First-principles data

* Ga2SeS (space group R3m): HSE06+D3 calculated band gap Eg 1.91 eV
* Hf2ZrO6 (hafnium zirconium oxide) (space group P2_1/c): DFT (r2SCAN) calculated band gap Eg 4.31 eV
* Pt14CuGe (platinum copper germanide) (space group P4/mmm): DFT (r2SCAN) calculated band gap Eg 0.00 eV
* Sc2ON (space group P4/mmm): DFT (r2SCAN) calculated band gap Eg 0.00 eV
* NaCdAlF6 (sodium cadmium aluminum fluoride) (space group P6_322): hybrid DFT (HSE06) calculated band gap Eg 7.26 eV
* Sr2Nd2O5 (strontium neodymium oxide) (space group R-3m): hybrid DFT (HSE06) (remark: 4f levels left out) calculated band gap Eg 5.09 eV
* Mg9PdSi10P20 (space group I-4): DFT (r2SCAN) calculated band gap Eg 0.68 eV
* Sr2Ta2O7 (space group Cmc21): hybrid DFT (HSE06) calculated band gap Eg 4.56 eV; vs experiment: Sr2Ta2O7 (Cmcm): band gap = 4.6 eV (powder)
* BiMg2TaO6 (bismuth magnesium tantalum oxide) (space group R3): DFT (r2SCAN) calculated band gap Eg 2.98 eV
* MgZnO2 (magnesium zinc oxide) (space group P4/nmm): DFT (r2SCAN) calculated band gap Eg 2.68 eV; vs experiment: MgZnO2 (alloy, P63mc): band gap = 4.5 eV (film)
* Sr2CaO3 (space group P-3m1): an optimally tuned hybrid with spin-orbit coupling calculated band gap Eg 5.81 eV
* copper tantalum telluride (space group P3m1): hybrid DFT (HSE06) calculated band gap Eg 0.00 eV
* Lu3NbO7 (space group Cm): hybrid DFT (HSE06) calculated band gap Eg 4.51 eV; vs experiment: Lu3NbO7 (alloy, Fm-3m): band gap = 3.8 eV (absorption edge in optical transmission)
* LiSr3AlSb2Se2 (space group R3m): r2SCAN+rVV10 calculated band gap Eg 0.49 eV
* Al2SnS4 (aluminum tin sulfide) (space group P4_32_12): hybrid DFT (HSE06) calculated band gap Eg 2.74 eV
* KLiCu2Si4O10F2 (space group C2/m): r2SCAN+U calculated band gap Eg 2.50 eV
* VO2F·H2O (space group P2_1): hybrid DFT (HSE06) calculated band gap Eg 3.30 eV
* KYH4 (potassium yttrium hydride) (space group R-3m): hybrid DFT (HSE06) calculated band gap Eg 1.26 eV
* PdHf7O16 (palladium hafnium oxide) (space group C2/c): hybrid DFT (HSE06) calculated band gap Eg 3.38 eV
* Lu2CdSe4 (lutetium cadmium selenide) (space group Pnma): DD-r2SCANH with spin-orbit coupling calculated band gap Eg 2.93 eV
* LuSn2NbO6 (lutetium tin niobium oxide) (space group R3): DD-RSH-CAM with spin-orbit coupling calculated band gap Eg 3.26 eV
* Zn2GaSbN4 (space group Pmn2_1): hybrid DFT (HSE06) calculated band gap Eg 1.76 eV
* Pb4O7 (lead oxide) (space group R-3): hybrid DFT (HSE06) calculated band gap Eg 1.92 eV
* BiZnAsO6 (space group P-31c): hybrid DFT (HSE06) calculated band gap Eg 0.20 eV